| formula | symmetry | system | method | result | experiment |
|---|---|---|---|---|---|
| orthorhombic barium azide (BaN₆) | Fddd, No. 70 | - | PET-MAD-S 1.6 (machine-learned potential) | volume 17.3 Å³ per atom | - |
| orthorhombic SrMg₂Si₂O₇ | Imm2, No. 44 | - | r²SCAN+D3(BJ) | average high-frequency dielectric constant 2.993; directionally averaged long-wavelength refractive index 1.730 | - |
| hexagonal tin monosulfide (SnS) | P6₃mc, No. 186 | - | rVV10 | volume 27.6 Å³ per atom | SnS (Pnma): volume = 24.19 Å³/atom (diffraction) |
| rhombohedral InAl₄N₂As₃ | R3m, No. 160 | - | r²SCAN | DOS within ~0.2 eV of EF 0.064 states/eV per atom | - |
| monoclinic Mg₂Pt | C2/c, No. 15 | - | HSE | volume 16.8 Å³ per atom | - |
| Si5C2Ge3 | R3m | - | MACE-MPA-0 (machine-learned potential) | volume 16.7 Å³ per atom | - |
| cubic In₄Sb₃Bi | P-43m, No. 215 | - | BEEF-vdW | volume 38.5 Å³ per atom | - |
| trigonal Ca₃Cd₂Cu₂As₄ | P-3m1, No. 164 | - | PET-OMAD-S (machine-learned potential) | B0 60 GPa | - |
| orthorhombic Mg₃Se₂Te | Imm2, No. 44 | - | PET-MAD-S 1.6 (machine-learned potential) | softest optical mode frequency at q = 0 (negative if unstable) 59.97 cm^-1 | - |
| rhombohedral In₃GaSe₂S₂ | R3m, No. 160 | under biaxial strain of -1% in the (0001) plane | PBEsol+D3 | theoretical minimum direct band gap 0.668 eV | - |
| tetragonal Mg₄La | I4/m, No. 87 | - | MS1 | formation energy -0.06 eV per atom | - |
| trigonal Ba₃ZrSnPbO₉ | P3m1, No. 156 | - | r²SCAN+rVV10 | volume 14.7 Å³ per atom | - |